{"compound": "AlB2-type VB2", "space_group": "P6/mmm, no. 191", "method": "PBE", "density of states within about 0.2 eV of the Fermi level [states/eV per atom]": 0.417, "mean Fermi velocity [10⁵ m/s]": 4.813, "Drude plasma energy (mean over directions) [eV]": 5.971, "Drude plasma energy (in the basal plane) [eV]": 5.673, "Drude plasma energy (along c) [eV]": 6.527, "resistivity times mean free path, ρλ (mean over directions) [10⁻¹⁶ Ω m²]": 7.226}
{"compound": "TaMo3N4", "space_group": "R-3m", "system": "at 12 GPa", "method": "r2SCAN", "density of states within about 0.2 eV of the Fermi level [states/eV per atom]": 0.596}
{"compound": "PbZnPdRu", "space_group": "P4mm, no. 99", "system": "under biaxial strain of -0.8% in the (001) plane", "method": "r²SCAN+rVV10", "density of states within about 0.2 eV of the Fermi level [states/eV per atom]": 0.394, "mean Fermi velocity [10⁵ m/s]": 5.179, "energy relative to the unstrained cell [meV/atom]": 1.369, "mean in-plane stress, positive in tension [GPa]": -1.797}
{"compound": "LiAg3", "space_group": "P63/mmc", "method": "r2SCAN", "remark": "doubtful", "density of states within about 0.2 eV of the Fermi level [states/eV per atom]": 0.293}
{"compound": "WTiO5", "space_group": "Amm2, no. 38", "system": "+4.5% shear deformation between [100] and [010]", "method": "PBEsol", "density of states within about 0.2 eV of the Fermi level [states/eV per atom]": 0.088, "energy relative to the unstrained cell [meV/atom]": 5.302, "shear stress [GPa]": 2.910}
{"compound": "Mn3FeAs4", "space_group": "Pm", "system": "on the lattice of Mn3FeP4", "method": "PBE", "density of states within about 0.2 eV of the Fermi level [states/eV per atom]": 0.614, "spin polarisation near the Fermi level [%]": -55.75, "largest spin moment on one atom [μB]": 1.422}
{"compound": "Ta", "space_group": "Fm-3m", "method": "LDA", "density of states within about 0.2 eV of the Fermi level [states/eV per atom]": 1.193, "mean Fermi velocity [10⁵ m/s]": 5.895}
{"compound": "SnCl5", "system": "two-dimensional structure", "method": "r2SCAN", "density of states within about 0.2 eV of the Fermi level [states/eV per atom]": 0.729}
{"compound": "Pt2LaSi", "space_group": "R-3m, no. 166", "method": "PW91", "density of states within about 0.2 eV of the Fermi level [states/eV per atom]": 0.484, "mean Fermi velocity [10⁵ m/s]": 5.952}
{"compound": "OsTl2Br6", "space_group": "Fm-3m, no. 225", "system": "using the K2OsBr6 cell parameters", "method": "PBEsol", "density of states within about 0.2 eV of the Fermi level [states/eV per atom]": 0.508, "spin polarisation near the Fermi level [%]": -94.76, "largest spin moment on one atom [μB]": 1.119}
{"compound": "ordered Ta0.5Nb0.5N", "space_group": "P-3m1, no. 164", "system": "under biaxial strain of -2.4% in the (0001) plane", "method": "PBE", "density of states within about 0.2 eV of the Fermi level [states/eV per atom]": 0.184, "energy relative to the unstrained cell [meV/atom]": 30.63, "mean in-plane stress, positive in tension [GPa]": -19.67}
{"compound": "Ba2CuTeSe6", "space_group": "I4/m", "system": "at 1.5 GPa", "method": "LDA", "density of states within about 0.2 eV of the Fermi level [states/eV per atom]": 0.249}
{"compound": "Nb2Ru4CuAl3", "space_group": "Amm2", "system": "-0.8% biaxial strain in the (010) plane", "method": "LDA", "density of states within about 0.2 eV of the Fermi level [states/eV per atom]": 0.535, "energy relative to the unstrained cell [meV/atom]": 1.991, "mean in-plane stress, positive in tension [GPa]": -2.885}
{"compound": "Ni2CoTiGe4", "space_group": "Pm, no. 6", "method": "revPBE", "density of states within about 0.2 eV of the Fermi level [states/eV per atom]": 0.649}
{"compound": "VTi3C2N2", "space_group": "Cm, no. 8", "system": "under biaxial strain of -2.4% in the (001) plane", "method": "optB88-vdW", "density of states within about 0.2 eV of the Fermi level [states/eV per atom]": 0.418}
{"compound": "D03 GaFe3", "experiment": "ordered moment = 2.5 μB (for Fe)", "method": "PBEsol", "density of states within about 0.2 eV of the Fermi level [states/eV per atom]": 0.813, "mean Fermi velocity [10⁵ m/s]": 2.582, "spin polarisation near the Fermi level [%]": -41.72, "largest spin moment on one atom [μB]": 2.366}